Simulation summary

| Formula | Space group | Theory | Remark | Result | experiment |
|---|---|---|---|---|---|
| Sr5(PO4)3Br | P63/m | DFT (r2SCAN) | - | atomic volume 14.8 Å3/atom | volume = 14.79 Å³/atom (293 K, diffraction) |
| tetragonal Ga3Ir4MnCa2 | P-4m2, #115 | DFT (r2SCAN) | - | ⟨V_Bader⟩(Ca) 13.2 Å³; ⟨V_Bader⟩(Mn) 12.8 Å³; ⟨V_Bader⟩(Ir) 25.1 Å³; ⟨V_Bader⟩(Ga) 13.9 Å³ | - |
| Mo3MnB4 | Pmm2 | DFT (r2SCAN) | - | magnetic polarization J 0.40 T; spin polarization of the density of states at the Fermi level -5 % | - |
| monoclinic AlIn2 | C2/c, #15 | DFT (r2SCAN) | - | interband imaginary permittivity ε″ at 0.5 eV 199; interband imaginary permittivity ε″ at 0.75 eV 108; interband imaginary permittivity ε″ at 1 eV 80; interband imaginary permittivity ε″ at 1.25 eV 53; interband imaginary permittivity ε″ at 1.5 eV 36; interband imaginary permittivity ε″ at 2 eV 18 | - |
| Y4AlGe4 | C2/m | DFT (r2SCAN) | - | interband imaginary permittivity ε″ at 3 eV 14; interband imaginary permittivity ε″ at 5 eV 9.5 | - |
| cubic FeHf2 | Fd-3m, #227 | DFT (r2SCAN) | - | shortest Hf–Fe bond length 2.65 Å | - |
| triclinic Pa5Sr5O18 | P-1, #2 | DFT (r2SCAN) | - | shortest Pa–O bond length 2.04 Å; shortest Sr–O bond length 2.44 Å | - |
| monoclinic CdLi2Cs2F6 | C2/m, #12 | DFT (r2SCAN) | - | energy spacing of the two uppermost valence bands 0.02 eV | - |
| triclinic C13H14N2O4 | P-1, #2 | r2SCAN+rVV10 | - | ⟨V_Bader⟩(C) 8.8 Å³; ⟨V_Bader⟩(H) 6.0 Å³; ⟨V_Bader⟩(O) 16.7 Å³; ⟨V_Bader⟩(N) 12.8 Å³ | - |
| cubic AlRuSc4 | F-43m, #216 | DFT (r2SCAN) | - | interband imaginary permittivity ε″ at 0.5 eV 88; interband imaginary permittivity ε″ at 0.75 eV 56; interband imaginary permittivity ε″ at 1 eV 46; interband imaginary permittivity ε″ at 1.25 eV 40; interband imaginary permittivity ε″ at 1.5 eV 23; interband imaginary permittivity ε″ at 2 eV 24 | - |
| trigonal Cr2MgBaO8 | P-3m1, #164 | r2SCAN shifted to the HSE06 gap | - | ordinary refractive index at 589 nm 2.05; index of refraction for c-polarized light (589 nm) 2.01 | - |
| triclinic C8H10FeO4 | P-1, #2 | r2SCAN+rVV10 | - | C11 49.8 GPa; C12 9.6 GPa; C13 9.7 GPa; C22 40.8 GPa; C23 11.0 GPa; C33 27.7 GPa | - |
| Hf2Ni9Al | P4/mmm | DFT (r2SCAN) | - | magnitude of the Al quadrupole coupling constant 0.619 MHz; highest ν_NQR(Al) 0.186 MHz | - |
| tetragonal GaRu5Ti4 | P4/mmm, #123 | DFT (r2SCAN) | metallic, and in good metals electrons carry most of the heat | Pugh's ratio B/G 1.99; longitudinal speed of sound 6.55 km/s; transverse wave speed cT 3.59 km/s; mean sound speed 4.00 km/s; Debye characteristic temperature 492 K; minimum lattice thermal conductivity κ_min 1.3 W/(m K) | - |
| NaGaP2S6 | Fdd2 | DFT (r2SCAN) | - | E above hull 4 meV atom⁻¹; cohesive energy 3.47 eV/atom; mass density 2.41 g/cm3 | - |
| orthorhombic In2Au2Sr | Pnma, #62 | DFT (r2SCAN) | - | L* value 84; CIE 1976 a* coordinate 0.00; b* value 14; CIELAB chroma C* 14 | - |
| hexagonal Ni7Sc2 | P63/mmc, #194 | DFT (r2SCAN) | - | magnetic polarization J 0.18 T; spin polarization of the density of states at the Fermi level -40 % | - |
| orthorhombic SrLu2O4 (strontium lutetium oxide) | Cmcm, #63 | r2SCAN + spin-orbit coupling | - | r²SCAN bandgap including SOC 3.32 eV | - |
| monoclinic Pd6Ni2Ti | C2/m, #12 | DFT (r2SCAN) | - | ρλ along the worst axis 15.5 ×10⁻¹⁶ Ω m²; current spin polarization 23 % | - |
| RbAgMnCl5 | C2/c | r2SCAN+U+rVV10 | - | manganese electric field gradient (Vzz) -2.50 ×10²¹ V/m²; asymmetry parameter of the electric field gradient at Mn 0.67; magnitude of the Mn quadrupole coupling constant 20.0 MHz; highest ν_NQR(Mn) 5.58 MHz | - |
| monoclinic Ta3LiO8 | P21/c, #14 | GW (G0W0 from r2SCAN) | - | calculated band gap Eg 5.65 eV | - |
| C12H8O14Sr2 | P-1 | hybrid DFT (HSE06) | - | calculated band gap Eg 3.89 eV | - |
| orthorhombic Rb3CoNO3Cl4 | Pnma, #62 | r2SCAN+U shifted to the HSE06 gap | - | refractive index along the a axis at 589 nm 1.61; refractive index n along [010] at λ = 589 nm 1.63; index of refraction for c-polarized light (589 nm) 1.56 | - |
| monoclinic AgSr2Cl6 | P21/c, #14 | r2SCAN+rVV10 | - | average electron effective mass 6.90 mₑ | - |